At the hybrid DFT (HSE06) level, trigonal CsKCd2P2(11-20) surface [P-3m1] (6.6 Å film) shows an electron affinity of 2.8 eV.

At the DFT-PBEsol level, Os2SiGe [P21] shows a longitudinal speed of sound in a polycrystal of 4.765 km/s, a transverse speed of sound in a polycrystal of 2.348 km/s and an elastic Debye temperature of 325.6 K.

According to PBEsol+U, a neutral missing C atom (v_C) (site 3 of 3) in monoclinic CsNiC3N3S3 [P21/c] (44-atom cell) has a net spin moment of the cell of 8 μB and a largest spin moment on one atom of 1.607 μB.

According to DFT (r2SCAN), Pd incorporated on the Pt sublattice (Pd_Pt) (site 2 of 2) in tetragonal IrPt4Ni5 [P4/mmm] (25% Pd) has a density of states within about 0.4 eV of the Fermi level of 1.142 states/eV per atom, a spin polarisation near the Fermi level of -38.64 %, a net spin moment of the cell of 5.823 μB and a largest spin moment on one atom of 0.918 μB.

According to hybrid DFT (HSE06), tetragonal CsLiMgS2(100) surface [I-4m2] (6.2 Å film) has a theoretical smallest direct gap of 2.556 eV.

At the DFT (r2SCAN) level, a sheet of Sn3TeSeS4 shows a highest zone-centre vibration of the computed cell of 329.8 cm⁻¹ and an energy of mixing from Sn3Se2S4 and Sn3Te2S4 as such sheets of 4.271 meV/atom.

According to r2SCAN+rVV10, W substituting for Mo (site 1 of 2) in TaMo3Se6Te2 [P-6m2] (1 in 12) (remark: doubtful: the cells may differ in a second way, such as a distortion that only some of them made, so their differences needn't come from the stated change) has a density of states within about 0.4 eV of the Fermi level of 0.207 states/eV per atom.

At the hybrid DFT (HSE06) level, the (10-11) surface of Cs3Bi2Cl9 [P321] (10.8 Å film) shows a theoretical band gap of 4.0 eV. Experimentally, bulk Cs3Bi2Cl9 (Pnma) has an optical gap of 3.02 eV (UV-vis absorption).

At the DFT-PBEsol level, Hg4SSe3 [Amm2] shows an energy of formation of -0.2 eV per atom.

At the DD-r2SCANH level, S incorporated on the Br sublattice (S_Br) (3-fold site) in monoclinic KBr2Cl [Cm] (1 in 16) (remark: doubtful) shows a theoretical widest gap near the Fermi level of 3.438 eV.

According to DFT (r2SCAN), orthorhombic NiZn6 [Cmcm] has a density of states within about 0.4 eV of the Fermi level of 0.254 states/eV per atom.

At the HISS level, hexagonal RbKSc2S4 [P-6m2] shows a theoretical widest gap near the Fermi level of 3.341 eV and a theoretical gap between filled and empty levels of 3.341 eV.